Calculated properties

Calculations on ScN (space group Fm-3m) with DFT (LDA) yield an average volume per atom of 10.9 Å³ per atom. Experiment gives it a volume of 10.94 Å³/atom (diffraction).

With DFT (PBEsol), we obtain for Mg5S4Se (space group R3m) a harmonic average of the effective mass of holes over crystal directions of 0.701 mₑ.

With DFT (PBEsol), we obtain for PbFCl-type CaHBr a theoretical min. direct gap of 3.747 eV.

Calculations on cubic K₂ScCuI₆ (space group Fm-3m, #225) (using the K₂YCuI₆ cell parameters) with DFT (PBE) yield a theoretical energy gap of 1.64 eV.